Simulation summary

LDA gives a neutral nitrogen vacancy (site 1 of 2) in In5AlN2Sb4 (Pm, no. 6) (24-atom cell, μi = μi(pure element)) (remark: doubtful: it includes the strain energy of another functional's geometry) a formation enthalpy of 0.34 eV.
LDA predicts that AlSb (F-43m, no. 216) has an enthalpy of formation of -0.20 eV/atom. Measurements on AlSb (F-43m) find a formation enthalpy of -50.4 kJ/mol, or -0.261 eV per atom.